When Nb3B4 (space group Immm) (-2.4% biaxial strain in the (100) plane) is calculated with WC, the density of states within about 0.2 eV of the Fermi level is 0.279 states/eV per atom. We ran HSE06+D3(BJ) on InGaTe2I2 (space group P1) and found that its volume is 34.9 Å³ per atom. We ran r2SCAN meta-GGA on Na5Ga2 (space group R-3m) (on the lattice of Na5Sn2) and found that its density of states within about 0.2 eV of the Fermi level is 0.464 states/eV per atom. We ran DFT (PBEsol) on Ge3S2Se (space group Immm) and found that its lowest optical phonon at the zone centre (negative if imaginary) is -100.2 cm⁻¹. When NiCuTe (space group F-43m) (-2% biaxial strain in the (001) plane) is calculated with HSE06 hybrid DFT, the density of states within about 0.2 eV of the Fermi level is 0.385 states/eV per atom, the mean Fermi velocity is 7.813 10⁵ m/s, the energy relative to the unstrained cell is 2.834 meV/atom and the mean in-plane stress, positive in tension is -1.464 GPa. When ordered Sr0.25Ba0.75S (space group P4/mmm) is calculated with WC, the volume is 30.8 Å³ per atom. When In6P4SbAs (space group Cm) (-1.5% biaxial strain in the (010) plane) is calculated with r2SCAN+SOC, the calculated smallest direct gap is 0.211 eV. We ran MACE-MPA-0 (machine-learned potential) on MnNiCu (space group I4mm) (remark: doubtful: the cell is unstable against strain in DFT) and found that its bulk modulus is 151 GPa. We ran r2SCAN meta-GGA on LaTiN2 (space group R-3m) and found that its volume is 13.0 Å³ per atom. When CsLiZnO2 (space group I-4m2) is calculated with DFT (PBEsol), the static permittivity is 14.7. When Hf2PdIn (space group P4/mmm) is calculated with DFT (PBEsol), the bulk modulus is 127 GPa. We ran DFT (PBEsol) on Pb2HfZrO6 (space group R3) and found that its longitudinal speed of sound in a polycrystal is 3.033 km/s, its transverse speed of sound in a polycrystal is 1.747 km/s and its elastic Debye temperature is 227.0 K. We ran r2SCAN+D3(BJ)-ATM on lithium oxide (Li2O) (space group P4_2/mnm) (-3.6% biaxial strain in the (110) plane) (remark: without LO-TO splitting) and found that its top optical phonon is 796 cm⁻¹. As measured, unstrained Li2O (antifluorite, Fm-3m) has a highest zone-centre phonon of 520 cm⁻¹ (powder, Raman spectroscopy). We ran CHGNet 0.3.0 (machine-learned potential) on ordered Zn0.5Hg0.5O (space group C2/c) (-4.5% biaxial strain in the (001) plane, other dimensions held) and found that its energy relative to the unstrained cell is 40.62 meV/atom and its mean in-plane stress, positive in tension is -12.04 GPa. We ran rVV10 on ZnCu3O4 (space group Pm-3m) and found that its bulk modulus is 173 GPa. When MgCdSi2S6 (space group R3) is calculated with r2SCAN+D3(BJ)-ATM, the hole mass (harmonic mean over directions) is 0.698 m_e.